{"formula": "AlGa5N6", "sg": "P3m1", "case": "under biaxial strain of -1.2% in the (0001) plane", "xc": "MACE-MPA-0 (machine-learned potential)", "strain energy [meV/atom]": 4.185, "mean in-plane stress (negative in compression) [GPa]": -4.944}
{"formula": "cubic perovskite TiCaO3", "xc": "GGA-PBEsol", "arithmetic mean of the Voigt and Reuss shear moduli [GPa]": 110.8, "Young's modulus (Voigt–Reuss–Hill average) [GPa]": 278.2, "second-order elastic constant C11 [GPa]": 366.3, "second-order elastic constant C12 [GPa]": 100.9, "second-order elastic constant C44 [GPa]": 98.21, "measured": "TiCaO3 (perovskite, Pnma): shear modulus = 104 GPa (isotropic aggregate)"}
{"formula": "ZrHfCN", "sg": "P-6m2", "case": "under biaxial strain of -1% in the (0001) plane", "xc": "GGA-PBEsol", "density of states at the Fermi energy [states/eV per atom]": 0.252}
{"formula": "In4PAs3", "sg": "R3m", "case": "uniaxial [11-20] strain of -1.2%", "xc": "GGA-PBEsol", "V/N [Å³ per atom]": 27.4}
{"formula": "V3Mo3C4", "sg": "Amm2", "xc": "GGA-PBE", "V/N [Å³ per atom]": 10.2}
{"formula": "layered perovskite Ti3La2K2O10", "xc": "GGA-PBE", "a-axis length [Å]": 3.908, "cell length c [Å]": 30.05, "crystallographic density Dx [g cm⁻³]": 4.772, "mean nearest-neighbour (NN) spacing [Å]": 2.082, "shortest bond length from Ti to its first coordination sphere [Å]": 1.760, "longest Ti bond length in the first coordination shell [Å]": 1.954, "measured": "a = 3.877, c = 29.824 Å (Ruddlesden-Popper type)"}
{"formula": "LiNbO3-type SnMnO3", "xc": "r²SCAN", "remark": "not the ground state", "magnetic moment [μ_B/atom]": 1.00}
{"formula": "Mn2OSe", "sg": "P-4m2", "case": "under biaxial strain of -2% in the (001) plane", "xc": "GGA-PBEsol", "a-axis length [Å]": 3.578, "cell length c [Å]": 4.853, "crystallographic density Dx [g cm⁻³]": 5.477, "mean nearest-neighbour (NN) spacing [Å]": 2.066, "shortest bond length from Se to its first coordination sphere [Å]": 2.462, "longest Se bond length in the first coordination shell [Å]": 2.462}
{"formula": "Ga3AlAs4", "sg": "Cm", "case": "-1% biaxial strain in the (001) plane", "xc": "MACE-MPA-0 (machine-learned potential)", "lowest Γ-point phonon frequency excluding acoustic modes (imaginary reported as negative) [cm⁻¹]": 63.07}
{"formula": "BiCl3", "case": "2D sheet, biaxially strained in plane by +1.2%", "xc": "GGA-PBE", "calculated energy band gap [eV]": 3.39}
{"formula": "GeSiN2O", "sg": "P21", "xc": "GGA-PBE", "calculated energy band gap [eV]": 3.61}
{"formula": "Mo3WN4", "sg": "P-3m1", "case": "uniaxial [0001] strain of -1.5%", "xc": "PET-MAD-S 1.6 (machine-learned potential)", "strain energy [meV/atom]": 3.422, "uniaxial normal stress (compression negative) [GPa]": -7.258}
{"formula": "Zn2CuIrY4", "sg": "R-3m", "xc": "GGA-PBEsol", "V/N [Å³ per atom]": 20.7}
{"formula": "27R-SiC", "sg": "R3m", "case": "-1.6% uniaxial strain along [1-100]", "xc": "EDIP (force field)", "V/N [Å³ per atom]": 10.3, "measured": "unstrained SiC (27-layer polytype, R3m): volume = 10.34 Å³/atom (diffraction)"}
{"formula": "PtTiS2Se2", "sg": "P2/m", "xc": "HSE06", "remark": "doubtful: the step to a band edge, which was taken from another method's bands, may not hold here", "calculated smallest direct gap [eV]": 0.837}
{"formula": "BiTaSe4", "sg": "Cm", "xc": "GGA-PBE", "crystallographic density Dx [g cm⁻³]": 6.699, "mean nearest-neighbour (NN) spacing [Å]": 2.636, "a-axis length [Å]": 14.04, "b lattice parameter [Å]": 3.657, "cell length c [Å]": 6.881, "∠(a, c) of the conventional cell [°]": 97.98}
{"formula": "Ta3Hf3C2N", "sg": "P3", "xc": "LDA", "remark": "doubtful: it includes the strain energy of another functional's geometry", "E_form [eV per atom]": -0.91}
{"formula": "EuGeSb2", "sg": "P3m1", "xc": "GGA-PBEsol", "magnetic moment [μ_B/atom]": 1.92}
{"formula": "AlInZnO4", "sg": "R3m", "xc": "GGA-PBE", "lowest Γ-point phonon frequency excluding acoustic modes (imaginary reported as negative) [cm⁻¹]": 91.86}
{"formula": "Mo4SSe7", "sg": "P3m1", "xc": "GFN1-xTB (tight binding)", "remark": "doubtful: it relaxed to a cell whose proportions differ from the given one's by over 8%", "directionally averaged hole effective mass (harmonic mean) [m0]": 1.415}
{"formula": "BiAuSe2", "sg": "P3m1", "xc": "PET-OMat-S (machine-learned potential)", "remark": "doubtful: it includes the strain energy of another functional's geometry", "E_form [eV per atom]": -0.03}
{"formula": "FeZnSe2", "sg": "P-4m2", "case": "uniaxial [001] strain of +2%, laterally clamped", "xc": "rev-vdW-DF2", "magnetic moment [μ_B/atom]": 0.00}
{"formula": "Cu", "sg": "Fm-3m", "xc": "LAK", "V/N [Å³ per atom]": 12.2, "measured": "volume = 11.49 Å³/atom (180 K, diffraction)"}
{"formula": "CrMoO6", "case": "sheet, +1% biaxial strain in its plane", "xc": "LDA", "directionally averaged hole effective mass (harmonic mean) [m0]": 1.121, "strain energy [meV/atom]": 1.334, "average in-plane stress (tensile positive) [N/m]": 1.249}
{"formula": "NiPtS2", "sg": "Pmmm", "xc": "GGA-PBEsol", "V/N [Å³ per atom]": 16.7}
{"formula": "MgPbSe2", "sg": "P3m1", "xc": "LDA", "effective mass of electrons [m0]": 0.40}
{"formula": "NbZr3C4", "sg": "R-3m", "xc": "r²SCAN", "V/N [Å³ per atom]": 12.6}
{"formula": "Zn5Mg3Te8", "sg": "Pmm2", "case": "ordered, space group Pmm2, 58% unlike pairs", "xc": "HSE06@PBE", "calculated smallest direct gap [eV]": 2.374}
{"formula": "ReTi3S8", "sg": "P-6m2", "xc": "optB86b-vdW", "remark": "doubtful", "density of electronic states g(E) within roughly 0.4 eV on either side of the Fermi level [states/eV per atom]": 0.417}
{"formula": "GeS", "case": "2D sheet, -0.8% in-plane uniaxial strain perpendicular to the shortest lattice vector", "xc": "GGA-PBEsol", "remark": "doubtful", "b lattice parameter [Å]": 3.977}
{"formula": "AuCu5Sn6", "sg": "P-3m1", "xc": "GGA-PBEsol", "E_form [eV per atom]": -0.11}
{"formula": "Mg3HgS4", "sg": "Cm", "xc": "SevenNet-0 (machine-learned potential)", "arithmetic mean of the Voigt and Reuss shear moduli [GPa]": 18.90, "Young's modulus (Voigt–Reuss–Hill average) [GPa]": 50.61}